Calculated properties

r2SCAN predicts that Mg3CdSSeTe2 (Cm) has a D_calc of 3.907 g/cm3, a ⟨d_NN⟩ of 2.586 Å, an a-axis lattice constant of 8.752 Å, a unit-cell parameter b of 8.735 Å, a c-axis length of 7.532 Å and a cell angle beta (conventional cell) of 125.5 deg. DD-RSH-CAM gives AgAlS2 (P3m1) a theoretical direct gap E_g,dir of 3.215 eV. Experimentally, AgAlS2 (I-42d) has a band gap of 3.13 eV (single crystal, room-temperature gap). HSE12s gives NbV2C (Cmcm) a cell volume per atom of 11.6 Å³/atom. HSE06 gives ScAgCuCd (F-43m) a density of electronic states g(E) within roughly 0.2 eV on either side of the Fermi level of 0.517 states/eV per atom, a mean Fermi velocity ⟨v_F⟩ of 6.209 10⁵ m/s, a shear modulus (VRH average) of 31.55 GPa, a Young's modulus E in the Hill approximation of 84.50 GPa, a c11 of 105.1 GPa and a c12 of 78.68 GPa. HSE03+SOC gives ScMo5 (Cmmm) a density of electronic states g(E) within roughly 0.2 eV on either side of the Fermi level of 0.479 states/eV per atom. AM05 gives Sc2MoAl2Ga (C2/m) (sheared by +3.6% between the [010] and [100] axes) a density of electronic states g(E) within roughly 0.2 eV on either side of the Fermi level of 0.777 states/eV per atom. PBEsol gives K4CdAs2 (R-3m) a shear modulus (VRH average) of 7.82 GPa, a Young's modulus E in the Hill approximation of 20.16 GPa, a c11 of 28.67 GPa, a c12 of 9.33 GPa, a c13 of 7.50 GPa and a c33 of 38.47 GPa. MACE-MPA-0 (machine-learned potential) predicts that YTa2Ge2 (I4/mmm) has an incompressibility of 133 GPa. r²SCAN0+SOC predicts that PbB2SnO6 (R-3) (+2% uniaxial strain parallel to [0001]) has a theoretical band gap E_g of 5.89 eV. PET-OMat-S (machine-learned potential) predicts that KAgCu2Br4 (I222) has an E_f of -0.77 eV per atom. PBEsol predicts that TaPt2 (Cmcm) (sheared by +4.5% between the [001] and [100] axes) has a density of electronic states g(E) within roughly 0.2 eV on either side of the Fermi level of 0.436 states/eV per atom, an E(ε) − E(0) of 10.77 meV atom⁻¹ and a τ of 4.884 GPa. optB88-vdW predicts that SrAg5 (P6/mmm) has a cell volume per atom of 21.9 Å³/atom. As measured, it has a volume of 21.47 Å³/atom (diffraction). SevenNet-0 (machine-learned potential) gives MnIrCoSi (F-43m) (at 12 GPa) a softest optical mode frequency at q = 0 (negative if unstable) of 141.2 cm⁻¹. HSE06 predicts that V5Mo3 (P4/mmm) (remark: without LO-TO splitting) has a highest optical phonon frequency at Γ of 318 cm⁻¹. rVV10 predicts that GaAl5P5As (Cm) has a cell volume per atom of 21.5 Å³/atom. MS2 predicts that B2AsBi (P-4m2) has a cell volume per atom of 16.7 Å³/atom. LDA predicts that CsK2P (Fm-3m) has a Poisson's ratio (Hill) of 0.277, a longitudinal sound velocity v_l (polycrystalline) of 3.303 km/s, a transverse sound velocity v_t of the polycrystalline aggregate of 1.835 km/s and a Debye temperature derived from elastic moduli of 194.6 K. LDA predicts that MoRu3 (Pmm2) (remark: doubtful: it includes the strain energy of another functional's geometry) has an E_f of -0.01 eV per atom. PBEsol gives Mg4ZnHgO6 (C2/m) a Debye temperature derived from elastic moduli of 513.6 K. PBEsol predicts that Al2ZrO5 (Cmcm) has a cell volume per atom of 11.1 Å³/atom. HSEsol+SOC gives YAu3P (I4mm) a cell volume per atom of 18.8 Å³/atom. PET-OMAD-S+D3(BJ) (machine-learned potential) predicts that InGa3Te3S (P3m1) (-1% biaxial strain in the (0001) plane) (remark: without LO-TO splitting) has a highest optical phonon frequency at Γ of 293 cm⁻¹. PBEsol predicts that TiAg (Pmma) has a net spin moment of 0.16 μB per atom. PET-MAD-S 1.6 (machine-learned potential) gives HfSnGe2O8 (I-4) (remark: without LO-TO splitting) a highest optical phonon frequency at Γ of 794 cm⁻¹.